Within MS2, ZrSi in F-43m is found to have a formation energy per atom of 0.51 eV per atom. In experiments on ZrSi (FeB type, Pnma), the formation enthalpy is -37 kcal/mol, or -0.802 eV/atom (298 K). W2RuN3 in R32 was studied in PET-MAD-S 1.6 (machine-learned potential) (remark: without LO-TO splitting), where its highest optical phonon frequency at Γ equals 616 cm^-1. Within GGA-PBEsol, CdCs2S2 in Ibam is found to have a VRH shear modulus G of 7.04 GPa, a VRH-averaged elastic modulus E of 19.09 GPa, a Poisson's ratio (Hill) of 0.356, a polycrystalline longitudinal sound velocity of 2.692 km/s and a vt (polycrystal) of 1.272 km/s. SnGeSi6 in Pm was studied in r²SCAN, where its mass density equals 3.391 g/cm3, its avg. NN distance rNN equals 2.384 Å, its lattice parameter a equals 6.531 Å, its cell length b equals 3.948 Å, its cell parameter along the c axis equals 6.835 Å and its ∠(a, c) of the conventional cell equals 90.07 degrees. Within r²SCAN, CaPdAl6 in P4/mmm (-2.4% biaxial strain in the (001) plane) is found to have a mean density of states in a window of roughly ±0.2 eV centred on EF of 0.279 states/eV per atom and an average of the two in-plane principal stresses (tension taken as positive) of -2.442 GPa. Within HSE, Pb4Sn2SiO8 in I-4m2 (remark: doubtful: it includes the strain energy of another functional's geometry) is found to have an energy of mixing ΔE_mix (reference states: Sn6SiO8 and Pb6SiO8, both in space group F-43m) of -12.58 meV/atom. Within AM05, MgNaRbO2 in C2/c is found to have a cell volume per atom of 16.4 Å^3/atom. WPd2In in P4/mmm was studied in GGA-PBEsol, where its elastic constant C33 equals 247.5 GPa, its elastic constant C44 equals 75.21 GPa, its ħω_p (directional average) equals 5.817 eV, its basal-plane Drude plasma energy ħω_p equals 5.842 eV, its intraband plasma frequency ωp (E ∥ c) equals 5.766 eV and its (ρλ)_avg over directions equals 9.798 10⁻¹⁶ Ω m². Within GGA-PBEsol, Sn2NiBaGe in I4mm is found to have an elastic constant C33 of 121.2 GPa, an elastic constant C44 of 43.43 GPa, a ħω_p (directional average) of 4.040 eV, a basal-plane Drude plasma energy ħω_p of 4.257 eV, an intraband plasma frequency ωp (E ∥ c) of 3.568 eV and a (ρλ)_avg over directions of 19.57 10⁻¹⁶ Ω m². Pb5S3Se2 in C2/m was studied in GGA-PBEsol, where its lowest optical-branch frequency at the BZ center (negative for an imaginary mode) equals 40.13 cm^-1, its mean phonon thermal conductivity κph at a temperature of 300 K equals 1.506 W m⁻¹ K⁻¹ and its isotropic average of the lattice thermal conductivity tensor at 300 K in the absence of isotopic disorder equals 1.508 W m⁻¹ K⁻¹. In the lab, PbS0.6Se0.4 (alloy, Fm-3m) shows a thermal conductivity of 1.12 W/(m K) (300 K, less the electrons' part, laser flash). Within rVV10, CdSbBr in P2_1/m is found to have a mass density of 5.491 g/cm3, an avg. NN distance rNN of 2.799 Å, a lattice parameter a of 4.821 Å, a cell length b of 4.273 Å, a cell parameter along the c axis of 9.410 Å and a ∠(a, c) of the conventional cell of 101.5 degrees. Within PET-OMat-S (machine-learned potential), ScNb2Mg in P4/mmm is found to have a formation energy per atom of 0.19 eV per atom. Hg3ZnSe4 in Amm2 was studied in AM05, where its cell volume per atom equals 29.0 Å^3/atom. Hg3SSe2 in Cmc21 was studied in HISS, where its calculated minimum direct energy gap equals 0.458 eV. Within HSE, NiRu2Sc3 in Cmmm (remark: doubtful: it includes the strain energy of another functional's geometry) is found to have a formation energy per atom of -0.72 eV per atom. Within rVV10, PdPtTe3S in P3m1 (remark: without LO-TO splitting) is found to have a highest optical phonon frequency at Γ of 227 cm^-1. GaBa2 in I4/mcm was studied in r²SCAN, where its lowest optical-branch frequency at the BZ center (negative for an imaginary mode) equals -79.06 cm^-1. Within PET-MAD-S 1.6 (machine-learned potential), Sc3InAl2N6 in Pmmm is found to have a lowest optical-branch frequency at the BZ center (negative for an imaginary mode) of -48.40 cm^-1. GaSc2N3 in C2/m was studied in PET-OMAD-S (machine-learned potential), where its cell volume per atom equals 10.6 Å^3/atom. Within r²SCAN, AgNa2RbSO in Pmn2_1 is found to have a mass density of 3.301 g/cm3, an avg. NN distance rNN of 2.342 Å, a lattice parameter a of 4.296 Å, a cell length b of 6.212 Å, a cell parameter along the c axis of 10.83 Å and an average bond length from O to its 4 closest atoms of 2.253 Å. Within GW (G0W0 from PBE), B2PSb in P-4m2 (strained +1.12% in shear between [110] and [001]) is found to have a calculated band-gap energy of 1.14 eV. ScAg2NaCl6 in R-3 (-2% strain applied along the [1-100] axis) was studied in GGA-PBEsol, where its static dielectric constant κ equals 9.9. Within PET-OMAD-S (machine-learned potential), Nb2Ta5 in R-3m is found to have a bulk modulus of 166 GPa. Within HISS, Al2Co in Fm-3m is found to have a lowest optical-branch frequency at the BZ center (negative for an imaginary mode) of 273.0 cm^-1.